{"compound": "Ba2HfGeO6", "space_group": "P4/mmm", "system": "+2% uniaxial strain along [100]", "method": "PET-OMat-S (machine-learned potential)", "volume per atom [A^3/atom]": 13.9}
{"compound": "ordered Ge0.75Si0.25", "space_group": "P21/m", "system": "+1% biaxial strain in the (001) plane", "method": "GFN1-xTB (tight binding)", "volume per atom [A^3/atom]": 24.0}
{"compound": "Mg2Pb3Se3S2", "space_group": "Imm2", "system": "+0.75% uniaxial strain along [100]", "method": "HSE06", "volume per atom [A^3/atom]": 25.0}
{"compound": "rhombohedral silver bismuth selenide", "system": "at 1.5 GPa", "method": "HSE06", "volume per atom [A^3/atom]": 24.3, "lab value": "AgBiSe2 (R-3m) at ambient pressure: volume 24.77 Å³/atom (diffraction)"}
{"compound": "CuSb", "space_group": "P21/m", "system": "at 4 GPa", "method": "r2SCAN", "volume per atom [A^3/atom]": 17.9}
{"compound": "Y2Hf3ScRh6", "space_group": "I4mm", "method": "PBEsol", "volume per atom [A^3/atom]": 17.7}
{"compound": "AgCoF4", "space_group": "Cmmm", "method": "CHGNet 0.3.0 (machine-learned potential)", "volume per atom [A^3/atom]": 14.0}
{"compound": "ordered Ti5Ta0.5Nb0.5", "space_group": "C2/m", "system": "+1.2% biaxial strain in the (001) plane", "method": "PBEsol", "volume per atom [A^3/atom]": 16.9}
{"compound": "IrFeZn6", "space_group": "Pmm2", "method": "HSE06", "remark": "not the ground state", "volume per atom [A^3/atom]": 14.1}
{"compound": "La2SiBr2", "space_group": "P-3m1", "method": "vdW-DF-C09", "volume per atom [A^3/atom]": 31.6}
{"compound": "Ba2RhZnSe6", "space_group": "Fm-3m", "method": "MACE-MPA-0 (machine-learned potential)", "volume per atom [A^3/atom]": 26.3}
{"compound": "K2Ag3Br5", "space_group": "C2/m", "method": "r2SCAN", "volume per atom [A^3/atom]": 29.2}
{"compound": "CaZn2Sn2", "space_group": "I4/mmm", "method": "PET-OMat-S (machine-learned potential)", "volume per atom [A^3/atom]": 24.6}
{"compound": "FeB-type hafnium monosilicide", "space_group": "Pnma", "method": "HSE06", "volume per atom [A^3/atom]": 17.0, "lab value": "volume 16.97 Å³/atom (diffraction)"}
{"compound": "β-Mn2V2O7", "space_group": "C2/m", "system": "-0.8% biaxial strain in the (001) plane", "method": "MN15", "volume per atom [A^3/atom]": 12.6, "lab value": "unstrained Mn2V2O7 (C2/m): volume 12.85 Å³/atom (diffraction)"}
{"compound": "PmPo", "space_group": "Fm-3m", "method": "HSE06", "volume per atom [A^3/atom]": 32.8, "lab value": "volume 32.16 Å³/atom (diffraction)"}